Crystal & Space group & Case & experiment & Functional & Average volume per atom [Å3/atom] \\
\hline
anti-ReO3 Cu₃N & - & - & volume 13.87 Å³/atom (diffraction) & DFT-PBEsol & 13 \\
Ag₂MgSc & Fm3̄m, cubic & - & - & DFT-PBEsol & 18 \\
AgSbSn & Ima2, orthorhombic & - & - & optB88-vdW & 26 \\
Au5Pt & P4/mmm & - & - & DFT-PBEsol & 17 \\
S₆Sn₃Te₂Ti & P3m1, trigonal & -4.5% uniaxial strain along [11-20] & - & HSE06+D3(BJ) & 22 \\
Mo3AlGa2Sb3 & Fmm2 & -2.4% biaxial strain in the (100) plane & - & DFT-r2SCAN & 16 \\
BiIZn & Cmcm, orthorhombic & - & - & r2SCAN+D3(BJ)-ATM & 36 \\
Cd3Zn2Te5 & I-4m2 & - & - & Stillinger-Weber (force field) & 32 \\
CaLaCu4 & Imm2 & - & - & PET-OMat-S (machine-learned potential) & 19 \\
Ni₃RuY₄ & P4/mmm, tetragonal & - & - & DFT-PBEsol & 19 \\
ordered W₀.₆₂₅Mo₀.₃₇₅ & Im3̄m, cubic & - & - & DFT (LDA) & 15 \\
Ga₂In₅Sb₇ & R3m, rhombohedral & - & - & DFT-PBEsol & 33 \\
RhRu₇ & Fmm2, orthorhombic & - & - & DFT-PBEsol & 13 \\
Ga6Sb3SeS2 & C2/m & - & - & DFT-r2SCAN & 21 \\
ordered Sb₂Se₀.₅Te₂.₅ & C2/m, monoclinic & - & - & SevenNet-0+D3(BJ) (machine-learned potential) & 31 \\
ClI & P2₁/c, monoclinic & - & - & rVV10 & 37 \\